1. ordered PtS₀.₅Te₀.₅, 2D form: PET-OMat-S (machine-learned potential) (remark: without LO-TO splitting) maximum zone-center phonon frequency (no LO-TO splitting) 270 cm⁻¹
2. antifluorite SnMg₂, at 2 GPa: GGA-PBEsol (remark: without LO-TO splitting) maximum zone-center phonon frequency (no LO-TO splitting) 245 cm⁻¹ [experimental value: SnMg2 (antifluorite, Fm-3m) at ambient pressure: highest zone-centre phonon = 221 cm⁻¹ (ceramic, 300 K, Raman spectroscopy)]
3. Cd₃CSe (space group Pmmm): MACE-MPA-0 (machine-learned potential) (remark: doubtful: it relaxed to a cell whose proportions differ from the given one's by over 8%; without LO-TO splitting) maximum zone-center phonon frequency (no LO-TO splitting) 494 cm⁻¹
4. ordered GaP₀.₅As₀.₅ (space group P4̄m2), on the lattice of In2PAs: GFN1-xTB (tight binding) (remark: without LO-TO splitting) maximum zone-center phonon frequency (no LO-TO splitting) 231 cm⁻¹
5. AlP (space group P6₃mc), on the lattice of AlAs: GGA-PBEsol (remark: without LO-TO splitting) maximum zone-center phonon frequency (no LO-TO splitting) 378 cm⁻¹
6. Ti5Pt3Si8 (space group Pm): PET-OMAD-S (machine-learned potential) (remark: without LO-TO splitting) maximum zone-center phonon frequency (no LO-TO splitting) 459 cm⁻¹
7. rock-salt CsCl (space group Fm3̄m), -0.5% uniaxial strain along [111]: GGA-PBEsol (remark: without LO-TO splitting) maximum zone-center phonon frequency (no LO-TO splitting) 99 cm⁻¹ [experimental value: CsCl (Pm-3m): highest zone-centre phonon = 101 cm⁻¹ (film, far-infrared transmission)]
8. ThSbSe (space group P4/nmm): SevenNet-l3i5 (machine-learned potential) (remark: without LO-TO splitting) maximum zone-center phonon frequency (no LO-TO splitting) 143 cm⁻¹
9. AlGa3B4N4Sb4 (space group P-6m2): PET-OMAD-S+D3(BJ) (machine-learned potential) (remark: without LO-TO splitting) maximum zone-center phonon frequency (no LO-TO splitting) 935 cm⁻¹
10. MoTi (space group Cmmm): r²SCAN (remark: without LO-TO splitting) maximum zone-center phonon frequency (no LO-TO splitting) 236 cm⁻¹
11. Pd₃Au (space group Pm3̄m), on the lattice of AuCu3: GGA-PBEsol (remark: without LO-TO splitting) maximum zone-center phonon frequency (no LO-TO splitting) 305 cm⁻¹
12. RuTiO₄ (space group P4̄2₁m), +1% uniaxial strain along [001]: SevenNet-0 (machine-learned potential) (remark: without LO-TO splitting) maximum zone-center phonon frequency (no LO-TO splitting) 706 cm⁻¹
13. BiRuY (space group F4̄3m): vdW-DF2 (remark: without LO-TO splitting) maximum zone-center phonon frequency (no LO-TO splitting) 132 cm⁻¹
14. NiC₆ (space group P6/mmm): GGA-PBEsol (remark: without LO-TO splitting) maximum zone-center phonon frequency (no LO-TO splitting) 1489 cm⁻¹
15. ReW₃Se₈ (space group P6̄m2): PBE+D3(BJ) (remark: without LO-TO splitting) maximum zone-center phonon frequency (no LO-TO splitting) 305 cm⁻¹
16. ordered Sn₀.₂₅Si₀.₇₅C (space group P3m1), -1.5% biaxial strain in the (0001) plane: GGA-PBEsol (remark: without LO-TO splitting) maximum zone-center phonon frequency (no LO-TO splitting) 911 cm⁻¹
17. AlAgCs₂I₆ (space group P4/mmm): PET-OMAD-S (machine-learned potential) (remark: without LO-TO splitting) maximum zone-center phonon frequency (no LO-TO splitting) 303 cm⁻¹
18. gamma-CuBr (space group F-43m): GGA-PBE (remark: without LO-TO splitting) maximum zone-center phonon frequency (no LO-TO splitting) 120 cm⁻¹ [experimental value: highest zone-centre phonon = 135 cm⁻¹ (77 K, inelastic neutron scattering)]
19. CsICl₂ (space group R3̄m), +1.5% shear strain between [0001] and [1-100]: PBE+D3 (remark: without LO-TO splitting) maximum zone-center phonon frequency (no LO-TO splitting) 248 cm⁻¹
20. PdK₂C₂ (space group P3̄m1): GGA-PBEsol (remark: without LO-TO splitting) maximum zone-center phonon frequency (no LO-TO splitting) 1830 cm⁻¹ [experimental value: highest zone-centre phonon = 1850 cm⁻¹ (powder, Raman)]
21. Hg₆S₃SeTe₂ (space group P3m1): Stillinger-Weber (force field) (remark: without LO-TO splitting) maximum zone-center phonon frequency (no LO-TO splitting) 335 cm⁻¹
22. WTiO₅ (space group Pmn2₁): CHGNet 0.3.0 (machine-learned potential) (remark: without LO-TO splitting) maximum zone-center phonon frequency (no LO-TO splitting) 879 cm⁻¹
23. ordered Sn₀.₅Si₀.₅S₂ (space group I4̄): PET-OMAD-S (machine-learned potential) (remark: without LO-TO splitting) maximum zone-center phonon frequency (no LO-TO splitting) 523 cm⁻¹
24. zinc-blende ZnS (space group F-43m), +1% biaxial strain in the (111) plane: Stillinger-Weber (force field) (remark: without LO-TO splitting) maximum zone-center phonon frequency (no LO-TO splitting) 470 cm⁻¹ [experimental value: unstrained ZnS (F-43m): highest zone-centre phonon = 277 cm⁻¹ (Raman scattering at room temperature)]